DFT results

- MgHg3Se4 (Pm): AM05 (remark: doubtful: it includes the strain energy of another functional's geometry) heat of formation -0.47 eV/atom
- Gd2CoSi3 (P6/mmm): PBE+U net magnetic moment μ 2.38 Bohr magnetons per atom
- Ge4SeS7, sheet: PBEsol (remark: doubtful) IP 6.13 eV
- alpha-Tl: PET-OMat-S (machine-learned potential) bulk elastic modulus 28 GPa; vs lab value: bulk modulus 35.9 GPa (298 K, isothermal)
- intermetallic MnFe2 (Fmmm, #69), strained +4.5% in shear between [001] and [100]: PBE mean nearest-neighbour distance 2.393 Å, smallest first-neighbour distance of iron 2.393 Å, largest Fe–ligand distance in the first coordination shell 2.518 Å
- hafnium titanium molybdenum nitride HfTi2Mo3N6 (P3m1, #156), (0001) biaxial strain, ε∥ = +1.6%, ε⊥ = 0: r2SCAN DOS within ~0.4 eV of EF 0.406 states/eV per atom, strain energy 10.04 meV per atom, mean in-plane stress σ∥ (positive = tensile) 9.819 GPa
- NbW2Ta (P2/m), -0.8% biaxial strain in the (001) plane: PET-OMat-S (machine-learned potential) strain energy 1.780 meV per atom, mean in-plane stress σ∥ (positive = tensile) -2.139 GPa
- intermetallic HfMg (Cmcm, #63): r2SCAN DOS within ~0.2 eV of EF 1.080 states/eV per atom, avg. Fermi velocity vF 2.709 10⁵ m/s
- lithium nickel oxide LiNiO2 (C2/m, #12): PBEsol smallest first-neighbour distance of nickel 1.887 Å
- zirconium chloride ZrCl4 (P2/c, #13): PBE+D3(BJ) volume 27.6 Å3/atom; vs lab value: volume 27.82 Å³/atom (diffraction)
- TaWN2 (Pmm2): r2SCAN DOS within ~0.4 eV of EF 0.385 states/eV per atom
- zincblende SiGe: PBEsol0 computed VBM–CBM gap 1.71 eV; vs lab value: Si0.5Ge0.5 (alloy, amorphous): optical gap 1.43 eV (film, hydrogenated a-Si,Ge:H, about 50 at.% Ge, magnetron sputtered, Tauc plot)